Computed values

| crystal | space group | theory | volume [Å³/atom] | experiment |
|---|---|---|---|---|
| SrCaSn6 | R-3m | DFT (r2SCAN) | 28.7 | - |
| TiCrAsO6 | P-31c, no. 163 | r2SCAN+U | 9.8 | - |
| TaW7 | Im-3m | DFT (r2SCAN) | 16.1 | - |
| MnH6S4O16 | P21/c, no. 14 | r2SCAN+U+rVV10 | 10.8 | - |
| MnCaRbCl6 | C2, no. 5 | r2SCAN+U+rVV10 | 30.2 | - |
| Sr2PuHfN4 | P2/m | DFT (r2SCAN) | 15.3 | - |
| CuTlFrF6 | Imma, no. 74 | DFT (r2SCAN) | 17.9 | - |
| WCs3F6 | P4/mnc, no. 128 | r2SCAN+U | 22.4 | - |
| PuU3Tl4Se8 | R-3m, no. 166 | r2SCAN+rVV10 | 30.0 | - |
| AuFr5H4 | Immm, no. 71 | r2SCAN+rVV10 | 36.2 | - |
| C11H18O3 | P21, no. 4 | r2SCAN+rVV10 | 8.1 | - |
| ZnPd3Ba2Ge4 | P-4m2, no. 115 | DFT (r2SCAN) | 21.2 | - |
| Cd2AsO4F | C2/c, no. 15 | DFT (r2SCAN) | 14.2 | volume 14.01 Å³/atom (diffraction) |
| La2MnCuAs2O2 | P-4m2 | DFT (r2SCAN) | 18.6 | - |
| Nb4IrSe10 | P-1, no. 2 | r2SCAN+rVV10 | 22.6 | - |
| PuPm3Na4S8 | R-3m, no. 166 | DFT (r2SCAN) | 24.0 | - |
| SrMgPtAg | R3m | DFT (r2SCAN) | 24.1 | - |
| Ru2Ti3Hf | P4/mmm, no. 123 | DFT (r2SCAN) | 16.0 | - |
| Ce4N2Se3 | C2/c, no. 15 | DFT (r2SCAN) | 24.3 | - |
| Sc3AsTe2 | C2/m | DFT (r2SCAN) | 23.8 | - |
| AuZr2Ge2 | P4/mbm, no. 127 | DFT (r2SCAN) | 18.4 | - |
| Na2RbB6O10Cl | P212121, no. 19 | DFT (r2SCAN) | 12.8 | volume 12.81 Å³/atom (296 K, diffraction) |
| ZnMn3O7·3H2O | R-3 | r2SCAN+U+rVV10 | 8.3 | volume 8.52 Å³/atom (diffraction) |
| ZnAu2CuSc4 | R-3m, no. 166 | DFT (r2SCAN) | 18.6 | - |